jadeite (NaAlSi2O6) (C2/c): theory against experiment

Density. Calculations give 3.34 g/cm³ with r²SCAN, 3.37 g/cm³ with r2SCAN+rVV10, 3.302 g/cm³ with GGA-PBEsol and 3.216 g/cm³ with GGA-PBE. In the lab it is 3.3 g/cm³ (jadeite, 298 K) and 3.33 g/cm³ (jadeite, 298 K).

Debye temperature. Calculations give 787 K with r²SCAN. In the lab it is 719 K (jadeite, from elastic constants).

Formation energy. Calculations give -2.904 eV/atom with MACE-MPA-0 (machine-learned potential), -2.784 eV/atom with SevenNet-0 (machine-learned potential), -3.007 eV/atom with r²SCAN, -3.063 eV/atom with r2SCAN+rVV10, -2.821 eV/atom with GGA-PBEsol, -3.07 eV/atom with the RPA on formation and cohesion (on r2SCAN's orbitals) and -2.732 eV/atom with GGA-PBE. Experiment gives -3030.9 kJ/mol, or -3.1413 eV/atom (formation enthalpy, jadeite, 298 K).

Bulk modulus. Calculations give 139 GPa with r²SCAN, 123 GPa with GGA-PBE and 142 GPa with r2SCAN+rVV10. Experiment gives 136 GPa (jadeite, isothermal, K'=3.4) and 143 GPa (jadeite, 300 K).

Mean speed of sound. Calculations give 5.71 km/s with r²SCAN. Measurements give 5.578 km/s (measured elastic constants).

Shear modulus. Calculations give 77 GPa with GGA-PBE, 90 GPa with r2SCAN+rVV10 and 88 GPa with r²SCAN. In the lab it is 85 GPa (single crystal, single-crystal sound velocities) and 84 GPa (clinopyroxene).

Longitudinal speed of sound. Calculations give 8.78 km/s with r²SCAN. In the lab it is 8.7 km/s (jadeite).

Lattice thermal conductivity at 300 K. Calculations give 8.8 W/(m K) with r²SCAN and 9.52 W/(m K) with Boltzmann equation in r2SCAN. In the lab it is 6.661 W/(m K) (thermal conductivity, jadeite), 5.6 W/(m K) (thermal conductivity, jadeite, 298 K, average of literature measurements, mostly 20-35 C) and 5.611 W/(m K) (thermal conductivity, jadeite, 298 K).